Computed values

1. monoclinic Sr$_2$SiO$_4$, temperature: 300: DFT-r2SCAN lattice thermal conductivity along c at 300 K by the Boltzmann equation in r2SCAN 1.53 W/(m K)
2. stannite Cu$_2$CdSiTe$_4$, temperature: 300: DFT-r2SCAN lattice thermal conductivity along c at 300 K by the Boltzmann equation in r2SCAN 4.27 W/(m K)
3. Cu$_9$Cd$_3$SnSb$_3$S$_{13}$ [R3], temperature: 300: DFT-r2SCAN lattice thermal conductivity along c at 300 K by the Boltzmann equation in r2SCAN 0.71 W/(m K)
4. LaHfTaO$_6$ [Pna2$_1$], temperature: 300: DFT-r2SCAN lattice thermal conductivity along c at 300 K by the Boltzmann equation in r2SCAN 8.08 W/(m K)
5. Be$_2$SiO$_4$ [I-42d], temperature: 300: DFT-r2SCAN lattice thermal conductivity along c at 300 K by the Boltzmann equation in r2SCAN 84.29 W/(m K)
6. ordered Sn$_{0.2}$Ge$_{0.8}$Te [R3m], temperature: 300: r2SCAN+rVV10 lattice thermal conductivity along c at 300 K by the Boltzmann equation in r2SCAN 1.36 W/(m K)
7. Au$_3$SbS$_3$ [R3c], temperature: 300: r2SCAN+rVV10 lattice thermal conductivity along c at 300 K by the Boltzmann equation in r2SCAN 1.38 W/(m K)
8. Tl$_2$InGaTe$_4$ [I-42m], temperature: 300: r2SCAN+rVV10 lattice thermal conductivity along c at 300 K by the Boltzmann equation in r2SCAN 0.80 W/(m K)
9. MgTe [R-3m], temperature: 300: r2SCAN+rVV10 lattice thermal conductivity along c at 300 K by the Boltzmann equation in r2SCAN 2.52 W/(m K)
10. ZnPt$_3$O$_7$ [R-3], temperature: 300: DFT-r2SCAN lattice thermal conductivity along c at 300 K by the Boltzmann equation in r2SCAN 7.77 W/(m K)
11. LaBO3 [Pnma], temperature: 300: DFT-r2SCAN lattice thermal conductivity along c at 300 K by the Boltzmann equation in r2SCAN 4.34 W/(m K)
12. CuPt-ordered InAs$_{0.5}$P$_{0.5}$, temperature: 300: r2SCAN+rVV10 lattice thermal conductivity along c at 300 K by the Boltzmann equation in r2SCAN 32.88 W/(m K)
13. Cu$_3$Au$_3$Nb$_2$Se$_8$ [R3m], temperature: 300: DFT-r2SCAN lattice thermal conductivity along c at 300 K by the Boltzmann equation in r2SCAN 0.60 W/(m K)
14. SnGeSeS [Pmc2$_1$], temperature: 300: r2SCAN+rVV10 lattice thermal conductivity along c at 300 K by the Boltzmann equation in r2SCAN 1.12 W/(m K)
15. ordered Hg$_{0.25}$Zn$_{0.75}$Sb$_2$ [P2$_1$], temperature: 300: r2SCAN+rVV10 lattice thermal conductivity along c at 300 K by the Boltzmann equation in r2SCAN 2.29 W/(m K)
16. Be$_9$Sb$_2$SiTe$_8$ [P-4m2], temperature: 300: r2SCAN+rVV10 lattice thermal conductivity along c at 300 K by the Boltzmann equation in r2SCAN 35.76 W/(m K), rise in the lattice thermal conductivity in r2SCAN with dispersion forces at 300 K with one isotope of each element 62.2 %
17. GeNb2Te4 [P-1], temperature: 300: r2SCAN+rVV10 lattice thermal conductivity along c at 300 K by the Boltzmann equation in r2SCAN 13.60 W/(m K)
18. Mg$_2$Pt$_3$O$_8$ [P6$_3$mc], temperature: 300: DFT-r2SCAN lattice thermal conductivity along c at 300 K by the Boltzmann equation in r2SCAN 7.32 W/(m K)
19. CsIn$_3$Sb$_2$Te$_2$ [I-4m2], temperature: 300: r2SCAN+rVV10 lattice thermal conductivity along c at 300 K by the Boltzmann equation in r2SCAN 0.76 W/(m K)
20. ordered SiTe$_{0.5}$S$_{0.5}$ [Cc], temperature: 300: r2SCAN+rVV10 lattice thermal conductivity along c at 300 K by the Boltzmann equation in r2SCAN 0.71 W/(m K)
21. Sc$_2$Se$_2$S [R-3m], temperature: 300: r2SCAN+rVV10 lattice thermal conductivity along c at 300 K by the Boltzmann equation in r2SCAN 1.20 W/(m K)
22. CuAlSi$_2$P$_4$ [I-4], temperature: 300, grain: 20: DFT-r2SCAN lattice thermal conductivity along c at 300 K by the Boltzmann equation in r2SCAN 29.58 W/(m K)
23. MgCdZnAs$_2$ [I4$_1$/acd], temperature: 300: DFT-r2SCAN lattice thermal conductivity along c at 300 K by the Boltzmann equation in r2SCAN 0.49 W/(m K)
24. VO(AsO$_4$) [P4/n], temperature: 300: r2SCAN+rVV10 lattice thermal conductivity along c at 300 K by the Boltzmann equation in r2SCAN 4.16 W/(m K)
25. lime (CaO), temperature: 300, grain: 20: DFT-r2SCAN lattice thermal conductivity along c at 300 K by the Boltzmann equation in r2SCAN 28.21 W/(m K) [measured: thermal conductivity = 13.9 W/(m K) (ceramic, pore-free)]
26. AlN [Fm-3m], temperature: 300, grain: 2: DFT-r2SCAN lattice thermal conductivity along c at 300 K by the Boltzmann equation in r2SCAN 75.31 W/(m K) [measured: AlN (P63mc): thermal conductivity = 180 W/(m K) (ceramic, sintered)]
27. Ag$_2$In$_2$Te$_3$Se [C2], temperature: 300: DFT-r2SCAN lattice thermal conductivity along c at 300 K by the Boltzmann equation in r2SCAN 1.52 W/(m K)
28. 2H-MoS$_2$ [P6$_3$/mmc], temperature: 300: r2SCAN+D4 lattice thermal conductivity along c at 300 K by the Boltzmann equation in r2SCAN 3.84 W/(m K) [measured: thermal conductivity = 4.75 W/(m K) (along c, 295 K, time-domain thermoreflectance)]
29. chalcopyrite BeSiAs$_2$, temperature: 300: DFT-r2SCAN lattice thermal conductivity along c at 300 K by the Boltzmann equation in r2SCAN 124.53 W/(m K)
30. YIn$_7$N$_8$ [P3m1], temperature: 300, grain: 20: r2SCAN+rVV10 lattice thermal conductivity along c at 300 K by the Boltzmann equation in r2SCAN 54.91 W/(m K)
31. CuP2 [P21/c], temperature: 300: DFT-r2SCAN lattice thermal conductivity along c at 300 K by the Boltzmann equation in r2SCAN 3.07 W/(m K) [measured: thermal conductivity = 4.66 W/(m K) (single crystal, in the basal plane, 300 K, less the electrons' part, steady-state comparative method)]
32. WO$_3$ [Pnma], temperature: 300: r2SCAN+rVV10 lattice thermal conductivity along c at 300 K by the Boltzmann equation in r2SCAN 13.76 W/(m K)